rock-salt KBr; PET-MAD-S 1.6+D3(BJ) (machine-learned potential); cell volume per atom: 35 Å³ per atom [experiment: volume 35.69 Å³/atom (diffraction)]
BaZnO2 [P3_121, trigonal], -1.6% (10-10) biaxial strain; DFT (r2SCAN); cell volume per atom: 17 Å³ per atom [experiment: unstrained BaZnO2 (P3121): volume 17.00 Å³/atom (diffraction)]
HfZrTi2Pd4Cu4Al4 [I-42m, tetragonal]; PET-OMat-S (machine-learned potential); cell volume per atom: 15 Å³ per atom
VCoGe [Pnma], -1% biaxial strain in the (100) plane; DFT-PBEsol; cell volume per atom: 12 Å³ per atom
NiIn4Ag [P4/mmm, tetragonal], +1.5% (001) biaxial strain; DFT (r2SCAN); cell volume per atom: 21 Å³ per atom
Ag5Sn2 [P-1, triclinic], -1.6% (010) biaxial strain; PET-MAD-S 1.6 (machine-learned potential); cell volume per atom: 19 Å³ per atom
MoB [I41/amd], +1% uniaxial strain along [001]; DFT-PBEsol; cell volume per atom: 10 Å³ per atom [experiment: unstrained MoB (I41/amd): volume 10.23 Å³/atom (diffraction)]
Ti2BiSb3 [Fmm2, orthorhombic], +0.5% (001) biaxial strain; vdW-DF; cell volume per atom: 25 Å³ per atom